At the r2SCAN0 level, chalcopyrite cadmium silicon phosphide shows a second-order elastic constant C33 of 117 GPa, a second-order elastic constant C44 of 61.6 GPa and a second-order elastic constant C66 of 57.7 GPa.
According to BEEF-vdW, chalcopyrite cadmium germanium arsenide (I-42d) has a cell parameter a of 6.107 Å and a cell parameter along the c axis of 11.540 Å. As measured, it has a = 5.942 Å (chalcopyrite, X-ray diffraction).
According to OFR2, chalcopyrite manganese germanium diphosphide has a ΔHf of -0.14 eV atom⁻¹.
According to HSE06 hybrid DFT, NaMnF3 (sodium manganese trifluoride) (Pnma) has a shear modulus (isotropic average) of 28.6 GPa, an E_iso of 74.7 GPa, an aggregate Poisson's ratio of 0.305, a second-order elastic constant C11 of 118 GPa, a second-order elastic constant C12 of 41.1 GPa and a second-order elastic constant C13 of 50.3 GPa.
At the optB86b-vdW level, PdIn (Pm-3m) shows a V/N of 17.5 Å³ per atom.
At the r2SCAN0 level, BaMn2As2 (barium manganese arsenide) (I4/mmm) (remark: in its own antiferromagnetic order) shows a net magnetic moment μ of 0.00 μ_B/atom.
According to r2SCANh, Li2Mo2O11Se2 (Pmn21) has a ΔHf of -1.70 eV atom⁻¹.
According to HSE06 hybrid DFT, Ba3Gd2P4S16 (Pbcn) (remark: in its own antiferromagnetic order) has a net magnetic moment μ of 0.00 μ_B/atom.
At the PBE0 level, α-cobalt iodide shows a computed VBM–CBM gap of 3.50 eV.
At the vdW-DF2 level, Na2B8O13 (disodium octaborate) (P21/c) shows a ΔHf of -2.61 eV atom⁻¹. As measured, Na2B8O13 (P21/c) has a formation enthalpy of -5902.8 kJ/mol (298 K).
At the MS2 level, NiCr2O4 (nickel chromite) (Fd-3m) shows a V/N of 10.2 Å³ per atom. When it is measured, the volume is 10.24 Å³/atom (302 K, diffraction).
At the DFT (PBE) level, olivine-type beryllium aluminum oxide (remark: of the electrons alone, at long wavelengths) shows an index of refraction of 1.78 and a Δn of 0.00939. When it is measured, the refractive index is 1.74 (chrysoberyl, at 589 nm, birefringent) and the size of the birefringence is 0.009 (chrysoberyl, single crystal, approximate).
At the vdW-DF2 level, chalcopyrite zinc germanium arsenide shows a speed of sound for longitudinal waves of 4.31 km s⁻¹, a transverse acoustic velocity of 2.56 km s⁻¹ and a Debye temperature θD of 284 K. When ZnGeAs2 (I-42d) is measured, the transverse speed of sound is 2.73 km/s and the Debye temperature is 263 K (from elastic constants).
At the revPBE level, B2 ruthenium aluminide shows a second-order elastic constant C33 of 306 GPa, a second-order elastic constant C44 of 121 GPa and a second-order elastic constant C66 of 121 GPa.
At the r2SCANh level, LiCa3OsO6 (R-3c) (remark: in its own antiferromagnetic order) shows a net magnetic moment μ of 0.00 μ_B/atom.
According to vdW-DF2, stibnite antimony sulfide (Pnma) (remark: from a calculation that gave no moduli) has a second-order elastic constant C11 of 20.5 GPa, a second-order elastic constant C12 of 12.2 GPa, a second-order elastic constant C13 of 11.7 GPa, a second-order elastic constant C33 of 28.2 GPa, a second-order elastic constant C44 of 20.5 GPa and a second-order elastic constant C66 of 0.2 GPa.